{"formula": "BaPd2", "sg": "Fd-3m", "case": "in the unit cell of CaPd2", "xc": "DFT (PBEsol)", "remark": "without LO-TO splitting", "highest phonon wavenumber at q = 0 (without LO–TO splitting) [1/cm]": 267}
{"formula": "Pd2Ni2GeSi3", "sg": "Pm", "xc": "MACE-MPA-0 (machine-learned potential)", "remark": "without LO-TO splitting", "highest phonon wavenumber at q = 0 (without LO–TO splitting) [1/cm]": 361}
{"formula": "GaAlO3", "sg": "R3c", "case": "uniaxial strain ∥ [0001]: -1%", "xc": "SevenNet-l3i5 (machine-learned potential)", "remark": "without LO-TO splitting", "highest phonon wavenumber at q = 0 (without LO–TO splitting) [1/cm]": 690}
{"formula": "TiSnS4", "sg": "I-4", "xc": "DFT (PBEsol)", "remark": "without LO-TO splitting", "highest phonon wavenumber at q = 0 (without LO–TO splitting) [1/cm]": 425}
{"formula": "CsGeClI2", "sg": "P4/mmm", "xc": "rev-vdW-DF2", "remark": "without LO-TO splitting", "highest phonon wavenumber at q = 0 (without LO–TO splitting) [1/cm]": 75}
{"formula": "NbMoN2", "sg": "Cm", "xc": "PET-MAD-S 1.6 (machine-learned potential)", "remark": "without LO-TO splitting", "highest phonon wavenumber at q = 0 (without LO–TO splitting) [1/cm]": 571}
{"formula": "In2Sb2SeTe5", "sg": "Cm", "xc": "PET-OMAD-S (machine-learned potential)", "remark": "without LO-TO splitting", "highest phonon wavenumber at q = 0 (without LO–TO splitting) [1/cm]": 166}
{"formula": "2H-WSe2", "sg": "P63/mmc", "case": "at 4 GPa", "xc": "GFN1-xTB (tight binding)", "remark": "without LO-TO splitting", "highest phonon wavenumber at q = 0 (without LO–TO splitting) [1/cm]": 321, "lab value": "WSe2 (P63/mmc) at ambient pressure: highest zone-centre phonon = 310 cm⁻¹ (resonant Raman scattering)"}
{"formula": "Mn2FeNi5", "sg": "Pmmm", "xc": "MEAM (force field)", "remark": "without LO-TO splitting", "highest phonon wavenumber at q = 0 (without LO–TO splitting) [1/cm]": 306}
{"formula": "TeSe3", "sg": "P4/mmm", "case": "uniaxial strain ∥ [001]: -0.8%", "xc": "DFT (r2SCAN)", "remark": "without LO-TO splitting", "highest phonon wavenumber at q = 0 (without LO–TO splitting) [1/cm]": 159}
{"formula": "NaO", "sg": "P42/mmc", "xc": "DFT (PBE)", "remark": "without LO-TO splitting", "highest phonon wavenumber at q = 0 (without LO–TO splitting) [1/cm]": 393, "lab value": "NaO (P-62m): highest zone-centre phonon = 793 cm⁻¹ (powder, Raman spectroscopy)"}
{"formula": "Si3C", "sg": "P-4m2", "case": "+2.4% biaxial strain in the (001) plane", "xc": "DFT-LDA", "remark": "without LO-TO splitting", "highest phonon wavenumber at q = 0 (without LO–TO splitting) [1/cm]": 612}
{"formula": "Cs2RbI3", "sg": "I4/mmm", "case": "uniaxial strain ∥ [001]: -1.5%", "xc": "DFT (PBE)", "remark": "without LO-TO splitting", "highest phonon wavenumber at q = 0 (without LO–TO splitting) [1/cm]": 71}
{"formula": "Nb4CAs3", "sg": "P3m1", "xc": "PET-MAD-S 1.6 (machine-learned potential)", "remark": "without LO-TO splitting", "highest phonon wavenumber at q = 0 (without LO–TO splitting) [1/cm]": 590}
{"formula": "In5P4As", "sg": "R3m", "xc": "PET-MAD-S 1.6 (machine-learned potential)", "remark": "without LO-TO splitting", "highest phonon wavenumber at q = 0 (without LO–TO splitting) [1/cm]": 334}
{"formula": "Rb2PdCl6", "sg": "Fm-3m", "case": "in the unit cell of Cs2PdCl6", "xc": "DFT (PBE)", "remark": "without LO-TO splitting", "highest phonon wavenumber at q = 0 (without LO–TO splitting) [1/cm]": 317}